First-principles data

HSE06 hybrid DFT gives a neutral N vacancy (site 2 of 6) in Hf3Zr4CN6 [P1] (28-atom cell, from the pure elements) (remark: doubtful: it includes the strain energy of another functional's geometry) a defect formation energy of 3.10 eV. HSE06 hybrid DFT predicts that V7Mo2 [C2/m] (remark: doubtful: it includes the strain energy of another functional's geometry) has an energy of formation of -0.07 eV per atom. r²SCAN+D3(BJ) gives a two-dimensional crystal of InSb$_2$Te$_4$ [R$\bar{3}$m] (1 layer) a work function of 4.62 eV. DFT (PBEsol) gives In$_2$S$_3$ [Fddd] a volume of 22.6 Å³ per atom. Measurements on In2S3 (R-3c) find a volume of 21.83 Å³/atom (diffraction).